First-principles data

ZrTi$_{2}$H$_{3}$ in Ama2, $\mathrm{Ti_{Zr}}^{0}$ center, cell size N$_{atoms}$ = 24 by LDA => density of states within about 0.4 eV of the Fermi level 0.678 states/eV per atom
Cd$_{8}$S$_{4}$Se$_{3}$Te in Pm by PBE => lattice constant a 7.482 Å, lattice constant b 4.322 Å, lattice constant c 14.35 Å
HfTiS$_{4}$ in P2$_{1}$2$_{1}$2 by PBE => density 4.705 g/cm³, mean distance to the nearest neighbour 2.394 Å, lattice constant a 5.630 Å, lattice constant b 6.203 Å, lattice constant c 7.166 Å, mean distance from Hf to its 6 nearest neighbours 2.538 Å
(11$\bar{2}$0) NaNbO$_{3}$ surface in R3c, 5.5 Å thick film by PET-MAD-S 1.6 (machine-learned potential) => surface energy 0.85 J/m2
Ta3Nb5N8 in Pm by PBE => density of states within about 0.4 eV of the Fermi level 0.186 states/eV per atom
CsKSe$_{3}$ in Cm by PET-OMat-S+D3(BJ) (machine-learned potential) => bulk modulus 15 GPa
(100) Ir$_{2}$Co surface in Immm, 6.7 Å thick film by PBEsol => net magnetic moment 0.57 μB/atom
Sb2Ge2Se5 in P-3m1 by PBE+rVV10L => volume 25.2 Å³/atom
(100) GaPO$_{4}$ surface in I$\bar{4}$, 7.4 Å thick film by SCAN (remark: doubtful: it includes the strain energy of another functional's geometry) => surface energy 1.04 J/m2
MnGa2S4 in I-4, neutral Ga vacancy (site 1 of 2), 35-atom cell by PBE => mean outward shift of the defect site's first shell of neighbours 0.109 Å, largest shift of a host atom 0.134 Å
orthorhombic BaTiO$_{3}$, $\mathrm{Cl_{O}}$ center (next to 2 Ti), Cl doping level: 8.33% by PBEsol (remark: doubtful) => net spin moment of the cell 0.157 μB, largest spin moment on one atom 0.051 μB
Pd by PBE (remark: doubtful) => density of states within about 0.4 eV of the Fermi level 1.660 states/eV per atom
V$_{6}$PtSi in Pm$\bar{3}$, neutral vanadium antisite on the silicon site, cell size N$_{atoms}$ = 32 by PBE => mean outward shift of the defect site's first shell of neighbours 0.016 Å, largest shift of a host atom 0.021 Å
Al2GaInP4 (010) in Cm, No. 8, 7.9 Å film by HSE06@PBE => ionization energy 6.00 eV
BaReO$_{3}$ in Pm$\bar{3}$m, $\mathrm{P_{O}}$ center, 1 of 24 replaced by r2SCAN => lattice constant a 4.071 Å, mean distance from the doped site to its 2 nearest neighbours 2.105 Å, change in volume per atom 2.824 %
wurtzite GaAs by LDA => computed band gap 0.00 eV; vs experiment: GaAs (phase not stated): band gap = 1.42 eV (298 K, direct, intrinsic)
NiGe, (100) film, around 8 angstroms thick, outermost germanium swapped out for silicon by LDA => work function 5.01 eV
TiNbC$_{2}$ in R$\bar{3}$m by r2SCAN+rVV10 => density of states within about 0.4 eV of the Fermi level 0.302 states/eV per atom
demicheleite-(Cl) (BiSCl) by MACE-MPA-0+D3(BJ) (machine-learned potential) (remark: doubtful: it relaxed to a cell whose proportions differ from the given one's by over 8%) => formation energy -0.85 eV/atom; vs experiment: formation enthalpy = -0.7169 eV/atom (powder, 298 K, decomposition pressure measurements)
Al$_{2}$PAs in Pmn2$_{1}$ by HSE06@PBE => computed band gap 2.06 eV
WMoO$_{2}$S$_{2}$ in P$\bar{6}$m2, $\mathrm{Sb_{Mo}}$ center, ε$_{biaxial}$ = -1%, strain plane (0001) in the ordered-cell basis, doping level 1/4 by PBE+D3(BJ) => density of states within about 0.4 eV of the Fermi level 0.286 states/eV per atom
HfTi$_{3}$Si$_{2}$Ge$_{2}$ in Fmmm by PBEsol => volume 15.6 Å³/atom
LiNbO$_{2}$ in P6$_{3}$/mmc by PBE => computed widest gap near the Fermi level 1.653 eV, computed gap between filled and empty levels 1.653 eV
VWGe2Si2 in Amm2, neutral Si-on-W antisite, 36-atom cell by r2SCAN => mean outward shift of the defect site's first shell of neighbours 0.041 Å, largest shift of a host atom 0.057 Å